At the r2SCAN level, GdTe2 (Immm, #71) shows a largest atomic moment of 7.04 μB, a magnetisation of 0.00 T, a size of the spin polarisation at Fermi level of 0.0 % and a lead of parallel spins over the best other order of -2 meV per magnetic atom.
Experimentally, CsAgO (I4/mmm) has a volume of 26.96 Å³/atom (diffraction). According to PBE, CsAgO (I4/mmm, #139) has a volume of 28.5 Å³ per atom.
According to r2SCAN+rVV10, PtC6BiTe (P3m1, #156) has a volume of 16.2 Å³ per atom.
At the r2SCAN level, RuBe (P6_3/mmc, #194) shows a volume of 10.7 Å³ per atom.
At the r2SCAN level, Er2Pd5In (P4/mmm) shows a density of 11.37 g/cm³, an energy above competing phases of 88 meV/atom and a states at Fermi level of 0.52 per eV per atom.
At the r2SCAN+U level, Co2AsO6 (C2/m, #12) shows a largest atomic moment of 1.10 μB, a magnetisation of 0.00 T and a lead of parallel spins over the best other order of -1 meV per magnetic atom.
According to r2SCAN, FeCo2Ir5 (I4/mmm, #139) has a density of 17.76 g/cm³, an energy above competing phases of 56 meV/atom, a cohesive energy of 6.23 eV/atom and a states at Fermi level of 0.91 per eV per atom.
According to PBE, KIrS2 (P-3m1, #164) has a net magnetic moment of 0.00 μB per atom.
At the r2SCAN+D4 level, W3Te2S4 (Cm) shows a formation energy of -0.60 eV per atom.
At the r2SCAN+rVV10 level, KYSe2 (R-3m, #166) shows a volume of 28.6 Å³ per atom.
At the r2SCAN level, CsTcP (P4/nmm) (remark: the magnetic order is undecided) shows a largest atomic moment of 0.42 μB, a magnetisation of 0.00 T, a size of the spin polarisation at Fermi level of 0.0 % and a lead of parallel spins over the best other order of 0.0 meV per magnetic atom.
According to r2SCAN+U, Mg2MnCrO6 (R3) has a density of 4.39 g/cm³ and an energy above competing phases of 93 meV/atom.